First-principles data

At the r2SCAN level, monoclinic Ti6KC4O4 (space group P21/m, monoclinic) shows a shear elastic modulus of 62 GPa and a tensile modulus of 159 GPa. According to r2SCAN, tetragonal Ni2TbSi2 (space group I4/mmm, tetragonal) has an atomic volume of 14.8 Å³ per atom. Experimentally, Ni2TbSi2 (I4/mmm) has a volume of 14.90 Å³/atom (diffraction). At the r2SCAN+rVV10 level, hexagonal Cd (space group P63/mmc, hexagonal) shows a shear elastic modulus of 19 GPa and a tensile modulus of 51 GPa. Measurements on Cd (hcp, P63/mmc) find a shear modulus of 24.8 GPa and a Young's modulus of 55 GPa (average). At the PBEsol level, hexagonal Ti16Ge5N12 (space group P-6m2, hexagonal) shows a magnetic moment of 0.00 μB per atom. According to HSE06, BaSrGeO4 (space group P212121) has a calculated direct band gap of 5.84 eV and a calculated fundamental gap including spin–orbit effects of 5.83 eV. At the r2SCAN+D4 level, trigonal Si8Sb3As8 (space group P-3, trigonal) shows an atomic volume of 25.9 Å³ per atom. At the r2SCAN level, tetragonal Bi2HgTa5 (space group P4/mmm, tetragonal) shows an atomic volume of 23.0 Å³ per atom. At the r2SCAN level, tetragonal Hg2Pd5Y (space group I4/mmm, tetragonal) shows a ρ of 12.15 g/cm³, a decomposition energy ΔEd (compound minus competing phases) of 31 meV atom⁻¹, a cohesive energy of 3.72 eV per atom and a DOS at EF of 0.41 per eV per atom.